Calculated properties

[hybrid DFT (HSE06)] Mg2Ta2O7 [C2/m]: average of the 6 shortest interatomic distances from the Mg site = 2.155 Å
[DD-r2SCANH] COSe [R3m, No. 160], cell parameters taken from COS: theoretical band gap = 6.90 eV
[hybrid DFT (HSE06)] AuIn₃As₂S₂ [P-4m2, No. 115], cell parameters taken from AgIn₃As₂S₂: theoretical band gap = 0.19 eV
[PET-OMat-S (machine-learned potential)] Fe₆PtNi [I4/mmm, No. 139]: atomic volume = 12.4 A^3/atom
[DFT (r2SCAN)] Rb₄IrO₄ [C2/m, No. 12]: average of the 4 shortest interatomic distances from the Ir site = 1.927 Å
[DFT-PBEsol] tetragonal tungsten(VI) oxide [P4/ncc, No. 130], -1.5% strain applied along the [001] axis (remark: doubtful: the cell's symmetry or starting geometry may have kept it from a lower structure): unit-cell edge length a = 5.351 Å, unit-cell edge length c = 7.715 Å, mass density = 6.971 g/cm³, average nearest-neighbor distance = 1.842 Å, mean strain normal to the load axis = 0.258 %; vs experiment: unstrained WO3 (P21/c): density = 7.16 g/cm³; unstrained WO3 (P4/ncc): a = 5.288, c = 7.863 Å (diffraction)
[r2SCAN+rVV10] HgMg7S6Se2 [P3m1]: effective mass of electrons = 0.30 m_0
[PET-MAD-S 1.6 (machine-learned potential)] ZnGeSb [P-3m1] (remark: without LO-TO splitting): highest optical phonon frequency at Γ = 240 cm-1